Computed values

HSE predicts that Cd1 Pb1 Se3 Sn2 Te1 (Pmmm, #47) has a formation energy per atom of -0.4 eV/atom.

GGA-PBEsol gives AgNO3 (R-3c) (remark: without LO-TO splitting) a highest-frequency Γ mode without LO–TO splitting of 442 cm⁻¹.

r²SCAN predicts that Mg4ZnTe5 (R3m) has a wavenumber of the lowest-lying optical phonon at the Brillouin zone centre (negative if imaginary) of 25.88 cm⁻¹.

SCAN+rVV10 predicts that Cr2 V1 (Fd-3m, #227) has a calculated band-gap energy of 0.0 eV.

HSE gives Bi2 In2 O5 S1 (P1, #1) a calculated band-gap energy of 2.5 eV.

GGA-PBEsol gives Al3 Cu1 Lu2 (P3m1, #156) a formation energy per atom of -0.4 eV/atom.

HSE predicts that Al4 Fe1 Ni3 (P4/mmm, #123) (ε_biax = +2.4% in the (100) plane, all other strains zero) has an electronic density of states near the Fermi level (within about 0.2 eV) of 0.263 states/eV per atom, an E_strained − E_unstrained of 16.15 meV/atom and a half-trace of the in-plane stress tensor (compression negative) of 8.642 GPa.

WC gives As1 Br1 Sr2 (R-3m, #166) (under biaxial strain of +3.6% in the (0001) plane) a V/N of 33 A^3/atom.

PBEsol+DMFT gives Ir3Rh (P4/mmm) a largest screened d-shell local moment in the paramagnetic phase of 0.092 μB, a largest instantaneous d-shell magnetic moment of 1.287 μB and a ratio of the quasiparticle effective mass to the band mass of 1.052.

r²SCAN gives Nb1 S4 Y1 (I41/a, #88) a V/N of 23 A^3/atom.

GGA-PBEsol predicts that K1 Li1 Te1 (P4/nmm, #129) has a calculated minimum vertical band gap of 2.492 eV.

r²SCAN predicts that W3Cr5 (P4/mmm) has a wavenumber of the lowest-lying optical phonon at the Brillouin zone centre (negative if imaginary) of 74.43 cm⁻¹.

Experimentally, unstrained AlAs (zincblende, F-43m) has a band gap of 2.15 eV (300 K, indirect). RS-DDH gives zinc-blende AlAs (+3% uniaxial deformation along [110]) a calculated band-gap energy of 1.9 eV.

r2SCAN+D3(BJ) predicts that Cl3 H1 Hg1 (P-1, #2) (under 1.5 GPa) has a wavenumber of the lowest-lying optical phonon at the Brillouin zone centre (negative if imaginary) of 21.34 cm⁻¹.

Experiment gives Mo2 Se3 Te1 (alloy, P63/mmc) an optical gap of 1.42 eV (1 layer, photoluminescence peak). TPSSh gives Mo2 Se3 Te1 (P-6m2, #187) a calculated minimum vertical band gap of 1.006 eV.

MACE-MPA-0 (machine-learned potential) predicts that Hg3 Se1 Te3 Zn1 (Pm, #6) has a wavenumber of the lowest-lying optical phonon at the Brillouin zone centre (negative if imaginary) of 20.05 cm⁻¹.

CAM-B3LYP predicts that chalcopyrite CuBSe2 (uniaxially strained by -4.5% along [001], zero transverse strain) has a calculated minimum vertical band gap of 4.959 eV.

optPBE-vdW gives Ca1 Li2 Pt1 (P4/mmm, #123) (lattice fixed to that of CaPtAu2) (remark: without LO-TO splitting) a highest-frequency Γ mode without LO–TO splitting of 402 cm⁻¹.

r2SCAN+D3(BJ)-ATM gives Cd1 Mg2 S4 Zn1 (P-42m, #111) a calculated band-gap energy of 3.0 eV.

HSE gives CaMgPtGaO6 (R3) a polycrystalline transverse sound velocity of 3.224 km s⁻¹ and an elastic-constant Debye temperature TD of 486.9 K.

PET-MAD-S 1.6 (machine-learned potential) gives MgBeSi2As4 (I-4) a formation energy per atom of -0.3 eV/atom.

WC predicts that Gd1 N1 Sn1 (P4/nmm, #129) (under 0.5 GPa) has a calculated band-gap energy of 0.0 eV.

HSE gives Al2 Ga1 N2 P1 (P3m1, #156) (uniaxially strained by -2.25% along [11-20], zero transverse strain) an electronic density of states near the Fermi level (within about 0.2 eV) of 0.043 states/eV per atom.

HSE gives stannite Cu2HgSiTe4 (I-42m, #121) a calculated minimum vertical band gap of 0.861 eV.

GGA-PBEsol gives F4 Mg1 Rb1 Tl1 (I4mm, #107) (under biaxial strain of +1.2% in the (001) plane) a V/N of 16 A^3/atom.

SevenNet-0 (machine-learned potential) predicts that BaCdOSe (P63mc) (-0.75% biaxial strain in the (0001) plane) has a V/N of 26 A^3/atom.

SevenNet-l3i5+D3(BJ) (machine-learned potential) predicts that GaAsSiTe (P3m1) has a GH of 18.43 GPa, a Hill-averaged Young's modulus of 48.39 GPa, an elastic tensor component C11 of 85.53 GPa, an elastic tensor component C12 of 40.84 GPa, an elastic tensor component C13 of 26.13 GPa and an elastic tensor component C33 of 50.34 GPa.

In experiments on unstrained BaNi2As2 (I4/mmm), the band gap is 0 eV (metallic, no gap). HISS gives BaNi2As2 (I4/mmm) (on the lattice of BaRu2As2) a calculated band-gap energy of 0.0 eV.

mTASK predicts that Al2 In1 N5 Sc2 (C2/m, #12) has an electron band mass of 0.56 m₀.

PET-MAD-S 1.6 (machine-learned potential) predicts that Ti4MoWC4 (Pm) (-0.75% biaxial strain in the (001) plane) (remark: without LO-TO splitting) has a highest-frequency Γ mode without LO–TO splitting of 675 cm⁻¹.

DFT-LDA gives KRbCdFCl3 (Imm2) a formation energy per atom of -2.0 eV/atom.

r²SCAN predicts that Mo5 Nb2 V1 (I4/mmm, #139) has an electronic density of states near the Fermi level (within about 0.2 eV) of 0.500 states/eV per atom.